Simulation summary

[PET-OMat-S (machine-learned potential)] cubic strontium chloride: mean κ_lat (T = 300 K) = 1.955 W m-1 K-1, orientation-averaged phonon thermal conductivity at 300 K for isotopically pure material = 1.964 W m-1 K-1; vs expt.: thermal conductivity 2.2074 W/(m K) (ceramic, 299.01 K, hot pressed with 3 vol% TiO2, corrected for TiO2 and radiation, radial heat flow)
[PET-OMat-S (machine-learned potential)] zinc-blende InP (F-43m), -0.75% uniaxial strain along [001]: mean κ_lat (T = 300 K) = 66.39 W m-1 K-1, phonon thermal conductivity perpendicular to the c-axis at 300 K = 65.53 W m-1 K-1, lattice thermal conductivity κ_L along c at 300 K = 68.12 W m-1 K-1, orientation-averaged phonon thermal conductivity at 300 K for isotopically pure material = 66.97 W m-1 K-1; vs expt.: unstrained InP (F-43m): thermal conductivity 68 W/(m K) (300 K, handbook value); unstrained InP (zincblende, F-43m): thermal conductivity 0.7 W/(cm K) (300 K)